Computed values

double perovskite Ba$_2$YbTaO$_6$ was studied in r²SCAN0, where its a equals 8.366 angstrom. In the lab, it shows a = 8.39 Å (diffraction).